First-principles data

| compound | symmetry | case | method | remark | result | observed |
|---|---|---|---|---|---|---|
| Ga3AlN4 | Pm | - | DFT-PBEsol | - | lattice constant a 5.142 Å; lattice constant b 3.164 Å; lattice constant c 5.476 Å; density 5.446 g/cm³; mean distance to the nearest neighbour 1.918 Å; β of the conventional cell 90.04 ° | - |
| Mg2ZnO3 | Immm | - | PBE0@PBE | - | calculated smallest direct gap 5.964 eV | - |
| Ba3Ru2O7 | I4/mmm | - | MACE-MPA-0 (machine-learned potential) | without LO-TO splitting | highest zone-center phonon 508 cm-1 | - |
| TiCo2Al | P4/mmm | - | RPBE | - | density of states within about 0.2 eV of the Fermi level 0.431 states/eV per atom; mean Fermi velocity 3.336 10⁵ m/s; spin polarisation near the Fermi level 68.05 %; largest spin moment on one atom 0.605 μB | TiCo2Al (Fm-3m): ordered moment = 0.35 μB (for Co) |
| Cu2ZnO4 | I41/a | - | PET-OMAD-S (machine-learned potential) | - | volume 10.2 Å³/atom | - |
| Ge4S7Se | P3m1 | (0001) plane strained biaxially by +3% | PBE+D3(BJ) | - | strain normal to the (0001) plane -3.042 % | - |
| InGaTe2 | I222 | -1% biaxial strain in the (010) plane | DFT-PBEsol | - | calculated band gap 0.00 eV | - |
| ScYAl2O6 | P-3m1 | (11-20) plane strained biaxially by -0.8% | DFT-PBEsol | - | lattice constant a 3.317 Å; lattice constant c 11.36 Å; density 4.319 g/cm³; mean distance to the nearest neighbour 1.912 Å; shortest distance from O to its first shell of neighbours 1.822 Å; longest distance from O to its first shell of neighbours 1.927 Å | - |
| HfCoNiSi2 | Cccm | - | DFT-PBE | doubtful: it includes the strain energy of another functional's geometry | formation energy -0.73 eV/atom | - |
| Zn2SeTe | P3m1 | -1.2% axial strain in the [0001] direction | Stillinger-Weber (force field) | - | volume 25.4 Å³/atom | - |
| K2CuBiI6 | Fm-3m | - | hybrid DFT (HSE06) | - | calculated smallest direct gap 2.009 eV | - |
| SnO | Cmc21 | external pressure of 0.5 GPa | PBE+D3(BJ) | - | volume 17.2 Å³/atom | SnO (Cmc21) at ambient pressure: volume = 19.88 Å³/atom (diffraction) |
| CrAsS4 | - | two-dimensional crystal, biaxial in-plane strain ε = +1.5% | DFT-PBE | not the ground state | magnetic moment 0.50 μB/atom | - |
| Hf2ZrSiO8 | I-4m2 | (001) plane strained biaxially by -1.5% | DFT-PBEsol | doubtful | hole mass (harmonic mean over directions) 2.588 m_e | - |
| HgI | Fm-3m | - | DFT (LDA) | - | density of states within about 0.2 eV of the Fermi level 0.620 states/eV per atom; mean Fermi velocity 6.622 10⁵ m/s | - |
| BaZrTi2O7 | Imma | - | DFT (LDA) | - | volume 11.8 Å³/atom | - |
| Al6P5As | P-4m2 | external pressure of 3 GPa | DFT-PBEsol | - | lattice constant a 3.851 Å; lattice constant c 16.32 Å; density 2.687 g/cm³; mean distance to the nearest neighbour 2.353 Å; shortest distance from P to its first shell of neighbours 2.348 Å; longest distance from P to its first shell of neighbours 2.349 Å | - |
| Si4C3Ge | Amm2 | -1% axial strain in the [001] direction | DFT (LDA) | - | calculated band gap 0.00 eV | - |
| WMoTe4 | P-6m2 | (0001) plane strained biaxially by +3% | GW (G0W0 from PBE) | - | calculated band gap 0.80 eV | - |
| BaSr2MgGe2O8 | P-3m1 | at the lattice parameters of BaSr2MgSi2O8 | SevenNet-0+D3(BJ) (machine-learned potential) | - | lowest optical phonon at the zone centre (negative if imaginary) -94.08 cm⁻¹ | - |
| moissanite-6H (SiC) | - | initial space group P63mc | revPBE | - | volume 10.7 Å³/atom | volume = 10.36 Å³/atom (6-layer polytype, diffraction) |
| RuFeTe4 | P2/m | - | TASK | - | hole mass (harmonic mean over directions) 0.402 m_e | - |
| WMoS2Te2 | P3m1 | +1.5% biaxial strain in the (0001) plane, other dimensions held | PBE0@PBE | - | calculated smallest direct gap 2.434 eV | - |
| AlIn3NSb3 | R3m | (0001) plane strained biaxially by +1.2% | DFT-PBEsol | - | volume 27.4 Å³/atom | - |
| Mn3RhN | Pm-3m | +3.6% biaxial strain in the (001) plane | DFT-PBE | doubtful | volume 11.2 Å³/atom | - |
| Ca2AlAsO6 | Fm-3m | at 6 GPa | DFT-PBEsol | - | electron effective mass 0.36 m_e | - |
| SnSi5C6 | P3m1 | - | HSE06@PBE | - | calculated smallest direct gap 3.369 eV | - |
| Bi2InSbTe6 | - | sheet | DFT-PBE | - | calculated smallest direct gap 0.894 eV | - |
| CdHgSeTe | P3m1 | - | MACE-MPA-0+D3(BJ) (machine-learned potential) | - | elastic constant C44 9.97 GPa; Poisson's ratio (Hill average) 0.368; longitudinal speed of sound in a polycrystal 2.906 km/s; transverse speed of sound in a polycrystal 1.329 km/s; elastic Debye temperature 140.0 K | - |
| Bi2S3 | Pnma | +1% axial strain in the [010] direction | PBE+D3(BJ) | - | longest distance from Bi to its first shell of neighbours 3.246 Å; mean transverse strain -0.302 % | - |
| Lu2ScAlO6 | P-6m2 | - | DFT-PBEsol | - | elastic constant C13 130.2 GPa; elastic constant C33 263.5 GPa; elastic constant C44 100.4 GPa; Poisson's ratio (Hill average) 0.306; longitudinal speed of sound in a polycrystal 6.335 km/s; transverse speed of sound in a polycrystal 3.351 km/s | - |
| SnSi7C8 | R3m | - | DFT-PBE | - | lattice constant a 3.156 Å; lattice constant c 62.22 Å; density 3.818 g/cm³; mean distance to the nearest neighbour 1.903 Å; shortest distance from Si to its first shell of neighbours 1.854 Å; longest distance from Si to its first shell of neighbours 1.927 Å | - |